With RPBE, we obtain for Sc2Ge2Se5 (space group No. 164) an orientationally averaged effective hole mass (harmonic average) of 0.610 m0. With optB88-vdW, we obtain for Mn3SnO (space group No. 115) a ΔHf of -0.38 eV per atom. When V2O3 (C2/c) is measured, the band gap is 0.6 eV (at an unstated temperature). Calculations on rhombohedral V2O3 with r2SCAN+rVV10 yield a calculated E_gap of 0.00 eV. Calculations on In2Si2O7 (space group C2/m) (+1.2% uniaxial strain along [100]) with GGA-PBEsol yield an elastic strain energy of 0.945 meV per atom and a uniaxial stress σ (positive in tension) of 2.250 GPa. Calculations on Ga3AlN2P2 (space group No. 156) with GGA-PBEsol yield a unit-cell edge length a of 3.502 Å, a lattice parameter c of 11.66 Å, a D_calc of 4.375 g/cm^3, a mean distance to the closest neighbouring atom of 2.049 Å, a shortest P–neighbor distance in the first coordination shell of 2.255 Å and a longest P bond length in the first coordination shell of 2.349 Å. Calculations on AuPb4 (space group No. 68) (relaxed from Aea2) with GGA-PBEsol yield a mean density of states in a window of roughly ±0.2 eV centred on EF of 0.500 states/eV per atom and an energy difference ΔE with respect to the Ccce phase of 0.000 meV per atom. With SevenNet-0 (machine-learned potential), we obtain for ScGa2BN4 (space group No. 6) an average volume per atom of 10.8 Å3/atom. When TiO2 (P42/mnm) is measured, the volume is 10.39 Å³/atom (diffraction). With GGA-PBEsol, we obtain for rutile TiO2 (space group P42/mnm) an average volume per atom of 10.3 Å3/atom. With PBE+D3(BJ), we obtain for HfVSSe3 (space group No. 156) a net spin moment of 0.17 μ_B/atom. Calculations on CeB3C3 (space group No. 160) ((0001) in-plane biaxial strain of +1.5%) with GGA-PBEsol yield an elastic strain energy of 2.178 meV per atom and a mean in-plane stress (negative in compression) of 2.209 GPa. With MACE-MPA-0 (machine-learned potential), we obtain for GaAlN2 (space group No. 156) an energy difference ΔE with respect to the Pmc21 phase of 6.08 meV per atom. With SCAN, we obtain for In4Ga3Sb7 (space group No. 160) (R3m-type order, 29% pairs of dissimilar atoms) (remark: doubtful: it includes the strain energy of another functional's geometry) a ΔHf of -0.15 eV per atom. With GGA-PBE, we obtain for sodalite-type Ca4Al6O13 a calculated E_gap of 3.94 eV. Calculations on AlBP2 (space group No. 6) (uniaxial strain ∥ [001]: -0.5%) with CHGNet 0.3.0 (machine-learned potential) yield an elastic strain energy of 0.116 meV per atom and a uniaxial stress σ (positive in tension) of -0.449 GPa. Calculations on MgO2 (space group P42/mnm) with GGA-PBE yield a mean density of states in a window of roughly ±0.2 eV centred on EF of 1.641 states/eV per atom and an energy difference ΔE with respect to the R-3m phase of 790.0 meV per atom. With HSE06@PBE, we obtain for InGaAlN3 (space group No. 8) (uniaxial strain ∥ [100]: +2.4%) a calculated E_gap of 2.20 eV. With GGA-PBE, we obtain for Al2PSb (space group No. 123) a mean density of states in a window of roughly ±0.2 eV centred on EF of 0.497 states/eV per atom. In experiments on unstrained HfO2 (P21/c), the shear modulus is 109.2 GPa (powder, sonic resonance at room temperature) and the Young's modulus is 283.6 GPa (powder, sonic resonance at room temperature). With LDA, we obtain for HfO2 (space group No. 225) (at the lattice parameters of CeO2) a Voigt–Reuss–Hill shear modulus of 55.72 GPa, a Young's modulus (Voigt–Reuss–Hill average) of 140.5 GPa, an elastic stiffness constant C11 of 345.4 GPa, an elastic stiffness constant C12 of -25.68 GPa and an elastic stiffness constant C44 of 17.15 GPa. When MnN (θ, tetragonally distorted rocksalt, I4/mmm) is measured, the ordered moment is 3.3 μB (for Mn, 298 K, neutron powder diffraction). Calculations on MnN (space group P63/mmc) with r²SCAN (remark: not the ground state) yield a mean density of states in a window of roughly ±0.2 eV centred on EF of 0.516 states/eV per atom, an average band velocity magnitude at EF of 3.601 10⁵ m/s, a spin polarisation near the Fermi level of -44.18 % and a highest spin moment of any atom of 2.631 μB. Calculations on W3MoSe8 (space group No. 25) with PBE+D3(BJ) yield an orientationally averaged effective hole mass (harmonic average) of 0.860 m0. Calculations on Ge2Si5C5 (space group No. 8) with MACE-MPA-0 (machine-learned potential) (remark: doubtful: it relaxed to a cell whose proportions differ from the given one's by over 8%) yield a bulk elastic modulus of 134 GPa. With GGA-PBE, we obtain for Sc6InN7 (space group No. 71) a unit-cell edge length a of 3.220 Å, a b-axis length of 4.547 Å, a lattice parameter c of 22.48 Å, a D_calc of 4.870 g/cm^3, a mean distance to the closest neighbouring atom of 2.247 Å and a shortest In–neighbor distance in the first coordination shell of 2.273 Å. With GFN1-xTB (tight binding), we obtain for W2MoReS8 (space group P-6m2) (remark: doubtful: it relaxed to a cell whose proportions differ from the given one's by over 8%) a mean density of states in a window of roughly ±0.4 eV centred on EF of 0.221 states/eV per atom. Calculations on CaCoNiP2 (space group No. 119) (uniaxial strain ∥ [001]: +1.2%) with GGA-PBEsol yield an average Poisson strain of -0.295 %. Calculations on Fe2GaO4 (space group Imma) (-1% biaxial strain in the (100) plane) with GGA-PBEsol yield a calculated E_gap of 0.00 eV. Experimentally, unstrained Ti (P63/mmc) has a volume of 17.64 Å³/atom (diffraction). With GGA-PBE, we obtain for α-Ti ((0001) in-plane biaxial strain of -0.8%) an average volume per atom of 17.2 Å3/atom. With SevenNet-l3i5 (machine-learned potential), we obtain for NiCuAl3 (space group No. 164) a ΔHf of -0.44 eV per atom. Calculations on ScBi2AlO6 (space group Imm2) with r²SCAN (remark: doubtful: it includes the strain energy of another functional's geometry) yield a ΔHf of -2.33 eV per atom. In the lab, unstrained SiO2 (P6222) shows a volume of 13.23 Å³/atom (diffraction). Calculations on SiO2 (space group P6422) (+2.4% uniaxial strain along [1-100]) with Vashishta (force field) yield an average volume per atom of 13.5 Å3/atom. With PET-OMat-S (machine-learned potential), we obtain for Ga3PAs2 (space group No. 8) (chemically ordered, Imm2) an energy relative to the Cm ordering of -2.206 meV per atom. Calculations on Na2Ta2O3S3 (space group No. 146) with r²SCAN yield a ΔHf of -1.84 eV per atom. Calculations on Ta6MnCoC8 (space group C2/m) with GGA-PBEsol yield a shortest Co–neighbor distance in the first coordination shell of 2.066 Å and a longest Co bond length in the first coordination shell of 2.066 Å.